Computed values

compound  space group  system  theory  volume per atom [Å³/atom]  experiment
ZrTi<sub>2</sub>GeO<sub>8</sub>  Cmmm, no. 65  -  PBEsol  10.7  -
Cu<sub>2</sub>CdSnSeTe<sub>3</sub>  Cm, no. 8  -  PBEsol  28.0  -
Fr<sub>2</sub>K<sub>2</sub>OCl<sub>2</sub>  I4/mmm, no. 139  -  PET-MAD-S 1.6 (machine-learned potential)  34.5  -
Ru<sub>2</sub>Al<sub>3</sub>  I4/mmm, no. 139  -  PBEsol  13.5  -
Nb<sub>2</sub>Ta<sub>2</sub>CN<sub>3</sub>  P3m1, no. 156  -  r²SCAN+SOC  11.0  -
GeO  Fm-3m, no. 225  -  r²SCAN  13.2  -
LuTaN<sub>2</sub>O  Fmm2, no. 42  -  PBEsol  12.0  -
monoclinic HfO2  P21/c  at 2 GPa  PBEsol  11.3  HfO2 (P21/c) at ambient pressure: volume = 11.53 Å³/atom (diffraction)
CuCo<sub>2</sub>Al<sub>3</sub>  P4/mmm, no. 123  -  WC  11.9  -
Mg4AgPt3Sb4  P-43m  -  r²SCAN-L  21.5  -
HfMnAu4  P4/mmm  at 16 GPa  MS-B86bl  15.9  -
Ru<sub>5</sub>Ir  P-62m, no. 189  -  PBEsol  13.4  -
SrMg2Al2  I4/mmm  -  r²SCAN  25.4  -
B2 YZn  -  pressurized to 0.5 GPa  LDA  20.8  YZn (Pm-3m) at ambient pressure: volume = 22.90 Å³/atom (diffraction)
MgAl<sub>2</sub>Se<sub>2</sub>S<sub>2</sub>  P2, no. 3  -  r²SCAN+D3(BJ)-ATM  23.2  -
Ca<sub>3</sub>SnSe<sub>4</sub>  P4/mmm, no. 123  under biaxial strain of -2.4% in the (001) plane  CHGNet 0.3.0 (machine-learned potential)  26.5  -